Calculated properties

LDA run on orthorhombic NiIr3Co4 (space group C222) finished: DOS within ~0.2 eV of EF = 1.503 states/eV per atom, spin polarization ratio near the Fermi energy = -9.45 %, maximum local spin moment = 1.138 μ_B
HSE06 run on cubic NaMgRhH6 (space group F-43m) finished: calculated smallest direct gap = 5.039 eV
r²SCAN run on tetragonal Ti3AuZn2 (space group P4mm) finished: stiffness matrix element C33 = 143.3 GPa, stiffness matrix element C44 = 96.71 GPa, Voigt-Reuss-Hill Poisson ratio ν_VRH = 0.342
PET-OMAD-S (machine-learned potential) run on tetragonal Zr2Si (space group I4/mcm) finished: V/N = 18.8 Å3/atom; vs measured: volume = 19.29 Å³/atom (diffraction)
SevenNet-0 (machine-learned potential) run on orthorhombic Ge4SSe3 (space group Pmmm) finished: formation energy per atom = -0.18 eV/atom
r²SCAN run on monoclinic Hf2ZrS6 (space group Cm), +2% strain along the [100] axis, no transverse cell relaxation finished: static εr = 33.8
DD-r2SCANH run on rhombohedral InAl3N4 (space group R3m), (0001) biaxial strain, ε∥ = +3.6%, ε⊥ = 0 finished: calculated smallest direct gap = 2.920 eV
r²SCAN run on hexagonal MgNi2Zn3 (space group P6/mmm), fixed MgPd2Zn3 cell (remark: without LO-TO splitting) finished: highest-frequency Γ mode without LO–TO splitting = 271 cm⁻¹
PBEsol+SOC run on La2Rh4CoNiB2 (space group I4/mmm) finished: total magnetic moment per atom = 0.05 μB per atom
PBEsol run on cubic Ba3Ca (space group Fm-3m), fixed Ba3Sr cell (remark: doubtful) finished: Fermi-surface average of vF = 1.976 10⁵ m/s
SCAN run on rhombohedral CdSrBiAsO6 (space group R3) (remark: doubtful: it includes the strain energy of another functional's geometry) finished: formation energy per atom = -1.71 eV/atom
HSE06 run on CrAu3 (space group Pm-3m) (remark: not the ground state) finished: total magnetic moment per atom = 0.00 μB per atom
AM05 run on cubic La3YO (space group Pm-3m), P = 1 GPa finished: DOS within ~0.2 eV of EF = 0.825 states/eV per atom
LDA run on tetragonal RuB (space group I41md) finished: V/N = 9.9 Å3/atom
PET-OMat-S (machine-learned potential) run on tetragonal Mn2InGa (space group P4/mmm) finished: stiffness matrix element C44 = 60.42 GPa, Voigt-Reuss-Hill Poisson ratio ν_VRH = 0.245, polycrystalline P-wave velocity = 4.395 km/s, aggregate shear-wave velocity VS = 2.554 km/s, Debye temperature ΘD from the average sound velocity = 339.4 K
HSEsol run on tetragonal SrMgSb (space group I4/mmm), P = 4 GPa finished: calculated electronic band gap = 0.00 eV